First-principles data

| Compound | Symmetry | System | Theory | Remark | CBM effective mass [m_0] | lab value |
|---|---|---|---|---|---|---|
| K₃Na₂AuO₂Te | P-4m2, tetragonal | - | DFT-PBEsol | - | 1.11 | - |
| In₅AlP₆ | Pm, monoclinic | - | vdW-DF | - | 0.09 | - |
| Ag₃NbS₃Te | R3m, rhombohedral | - | DFT-PBEsol | - | 1.26 | - |
| MgCd₂Sn₃O₆ | P4mm, tetragonal | - | rev-vdW-DF2 | doubtful: the gap is so narrow that the bands may be inverted | 1.01 | - |
| Al₇P₆Sb | Cm, monoclinic | at 2 GPa | DFT-PBEsol | doubtful | 0.31 | - |
| Pb2SeBr2 | R-3m | -3.6% uniaxial strain along [1-100], other dimensions held | r2SCAN+rVV10 | - | 0.27 | - |
| SrCaBeP₂ | Cmc2₁, orthorhombic | - | DFT-PBEsol | - | 0.40 | - |
| molybdenum(IV) selenide | P-6m2, hexagonal | - | r2SCAN+D3(BJ) | - | 0.61 | MoSe2 (1H monolayer, P63/mmc): electron mass 0.8 m_e (monolayer, temperature dependence of Shubnikov-de Haas oscillation amplitude) |
| Sb₃AsS₆ | P2₁/m, monoclinic | - | rev-vdW-DF2 | doubtful: the gap is so narrow that the bands may be inverted | 0.26 | - |
| Sr2CuSb | Fm-3m | - | WC | doubtful: the gap is so narrow that the bands may be inverted | 0.15 | - |
| Na₂SiAsP | Ima2, orthorhombic | - | DFT-PBEsol | - | 0.62 | - |
| Cs₂PbZn₂S₄ | C2/m, monoclinic | -0.8% biaxial strain in the (001) plane | DFT (LDA) | - | 0.49 | - |